Computed values

[DFT (PBEsol)] HfZrGa2 [I41md]: stiffness matrix element C33 = 286.5 GPa, stiffness matrix element C44 = 66.77 GPa, Poisson's ratio (Voigt–Reuss–Hill average) = 0.237, polycrystalline longitudinal sound velocity = 5.094 km s⁻¹, v_t (polycrystal) = 2.990 km s⁻¹, θ_D^el = 373.8 K
[DFT (PBEsol)] TiRu3Al2 [P-3m1]: stiffness matrix element C33 = 390.2 GPa, stiffness matrix element C44 = 104.6 GPa, Poisson's ratio (Voigt–Reuss–Hill average) = 0.287, polycrystalline longitudinal sound velocity = 6.724 km s⁻¹, v_t (polycrystal) = 3.673 km s⁻¹, θ_D^el = 511.7 K
[DFT (PBEsol)] Pd4Cu3Al2 [P-3m1]: stiffness matrix element C33 = 314.6 GPa, stiffness matrix element C44 = 55.49 GPa, Poisson's ratio (Voigt–Reuss–Hill average) = 0.345, polycrystalline longitudinal sound velocity = 5.272 km s⁻¹, v_t (polycrystal) = 2.566 km s⁻¹, θ_D^el = 363.2 K
[DFT (PBEsol)] Rh4PtAl5 [P4/mmm]: stiffness matrix element C33 = 264.1 GPa, stiffness matrix element C44 = 109.3 GPa, Poisson's ratio (Voigt–Reuss–Hill average) = 0.317, polycrystalline longitudinal sound velocity = 5.956 km s⁻¹, v_t (polycrystal) = 3.083 km s⁻¹, θ_D^el = 432.8 K
[DFT (PBEsol)] Ca2AuO2Br [R-3m]: stiffness matrix element C33 = 112.5 GPa, stiffness matrix element C44 = 17.05 GPa, Poisson's ratio (Voigt–Reuss–Hill average) = 0.337, polycrystalline longitudinal sound velocity = 4.087 km s⁻¹, v_t (polycrystal) = 2.028 km s⁻¹, θ_D^el = 252.3 K
[DFT (PBEsol)] Ba3Pd2Ag7 [R-3m]: stiffness matrix element C33 = 96.00 GPa, stiffness matrix element C44 = 21.18 GPa, Poisson's ratio (Voigt–Reuss–Hill average) = 0.350, polycrystalline longitudinal sound velocity = 3.294 km s⁻¹, v_t (polycrystal) = 1.580 km s⁻¹, θ_D^el = 188.2 K
[HSE03] Zr5Zn [P4/mmm]: stiffness matrix element C33 = 115.0 GPa, stiffness matrix element C44 = 67.49 GPa, Poisson's ratio (Voigt–Reuss–Hill average) = 0.307
[DFT (PBEsol)] Zr4AsN2S [P-6m2]: stiffness matrix element C33 = 323.8 GPa, stiffness matrix element C44 = 146.6 GPa, Poisson's ratio (Voigt–Reuss–Hill average) = 0.256, polycrystalline longitudinal sound velocity = 6.905 km s⁻¹, v_t (polycrystal) = 3.954 km s⁻¹, θ_D^el = 530.9 K
[DFT (PBEsol)] Ca3La2 [R-3m]: stiffness matrix element C33 = 46.50 GPa, stiffness matrix element C44 = 8.36 GPa, Poisson's ratio (Voigt–Reuss–Hill average) = 0.294, polycrystalline longitudinal sound velocity = 3.181 km s⁻¹, v_t (polycrystal) = 1.718 km s⁻¹, θ_D^el = 169.9 K
[DFT (PBEsol)] EuGe2-type BaSi2: stiffness matrix element C33 = 76.43 GPa, stiffness matrix element C44 = 53.98 GPa, Poisson's ratio (Voigt–Reuss–Hill average) = 0.205, polycrystalline longitudinal sound velocity = 5.024 km s⁻¹, v_t (polycrystal) = 3.059 km s⁻¹, θ_D^el = 346.1 K; vs measured: BaSi2 (Pnma): longitudinal speed of sound 4.1 km/s (measured sound velocity), Debye temperature 260 K
[DFT (PBEsol)] BaIr2BAs [I4mm]: stiffness matrix element C33 = 113.4 GPa, stiffness matrix element C44 = 42.89 GPa, Poisson's ratio (Voigt–Reuss–Hill average) = 0.246, polycrystalline longitudinal sound velocity = 4.158 km s⁻¹, v_t (polycrystal) = 2.414 km s⁻¹, θ_D^el = 300.0 K
[HSE06 hybrid DFT] Sr2RhAuC [P4/mmm]: stiffness matrix element C33 = 310.6 GPa, stiffness matrix element C44 = 15.38 GPa, Poisson's ratio (Voigt–Reuss–Hill average) = 0.283, polycrystalline longitudinal sound velocity = 3.988 km s⁻¹, v_t (polycrystal) = 2.195 km s⁻¹, θ_D^el = 255.5 K
[DFT (PBEsol)] NbRh5In4 [P4/mmm]: stiffness matrix element C33 = 231.9 GPa, stiffness matrix element C44 = 95.80 GPa, Poisson's ratio (Voigt–Reuss–Hill average) = 0.334, polycrystalline longitudinal sound velocity = 5.006 km s⁻¹, v_t (polycrystal) = 2.502 km s⁻¹, θ_D^el = 331.2 K
[DFT (PBEsol)] Ti8Al [I4/mmm]: stiffness matrix element C33 = 148.5 GPa, stiffness matrix element C44 = 80.32 GPa, Poisson's ratio (Voigt–Reuss–Hill average) = 0.315, polycrystalline longitudinal sound velocity = 6.310 km s⁻¹, v_t (polycrystal) = 3.280 km s⁻¹, θ_D^el = 429.4 K
[rVV10] Bi2PoSe2 [R3m]: stiffness matrix element C33 = 51.11 GPa, stiffness matrix element C44 = 25.53 GPa, Poisson's ratio (Voigt–Reuss–Hill average) = 0.271
[DFT (PBEsol)] Sc3Rh4Cu [R-3m]: stiffness matrix element C33 = 260.7 GPa, stiffness matrix element C44 = 47.34 GPa, Poisson's ratio (Voigt–Reuss–Hill average) = 0.354, polycrystalline longitudinal sound velocity = 5.278 km s⁻¹, v_t (polycrystal) = 2.509 km s⁻¹, θ_D^el = 339.9 K
[DFT (PBEsol)] MoRh5Ga4 [P4/mmm]: stiffness matrix element C33 = 258.3 GPa, stiffness matrix element C44 = 112.1 GPa, Poisson's ratio (Voigt–Reuss–Hill average) = 0.344, polycrystalline longitudinal sound velocity = 5.560 km s⁻¹, v_t (polycrystal) = 2.710 km s⁻¹, θ_D^el = 379.9 K
[DFT (PBEsol)] Y5ScCu4 [P4/mmm]: stiffness matrix element C33 = 100.1 GPa, stiffness matrix element C44 = 38.51 GPa, Poisson's ratio (Voigt–Reuss–Hill average) = 0.275, polycrystalline longitudinal sound velocity = 4.482 km s⁻¹, v_t (polycrystal) = 2.499 km s⁻¹, θ_D^el = 297.6 K
[DFT (PBEsol)] Sc2AuAl3 [P63/mmc]: stiffness matrix element C33 = 212.2 GPa, stiffness matrix element C44 = 67.32 GPa, Poisson's ratio (Voigt–Reuss–Hill average) = 0.231, polycrystalline longitudinal sound velocity = 5.870 km s⁻¹, v_t (polycrystal) = 3.472 km s⁻¹, θ_D^el = 440.5 K
[DFT (PBEsol)] Sc3VRu4 [P4/mmm]: stiffness matrix element C33 = 301.7 GPa, stiffness matrix element C44 = 63.32 GPa, Poisson's ratio (Voigt–Reuss–Hill average) = 0.308, polycrystalline longitudinal sound velocity = 5.936 km s⁻¹, v_t (polycrystal) = 3.125 km s⁻¹, θ_D^el = 420.5 K
[DFT (PBEsol)] Cs4TlCl5 [I4]: stiffness matrix element C33 = 30.08 GPa, stiffness matrix element C44 = 3.53 GPa, Poisson's ratio (Voigt–Reuss–Hill average) = 0.308, polycrystalline longitudinal sound velocity = 2.456 km s⁻¹, v_t (polycrystal) = 1.294 km s⁻¹, θ_D^el = 126.8 K
[PBEsol+D3(BJ)] BaCaAg2As2 [P-3m1]: stiffness matrix element C33 = 69.96 GPa, stiffness matrix element C44 = 39.48 GPa, Poisson's ratio (Voigt–Reuss–Hill average) = 0.247
[HISS] Zr2Al2Si2C5 [R-3m]: stiffness matrix element C33 = 345.1 GPa, stiffness matrix element C44 = 173.6 GPa, Poisson's ratio (Voigt–Reuss–Hill average) = 0.202
[r2SCAN meta-GGA] CsInF3 [R-3]: stiffness matrix element C33 = 47.06 GPa, stiffness matrix element C44 = 13.03 GPa, Poisson's ratio (Voigt–Reuss–Hill average) = 0.434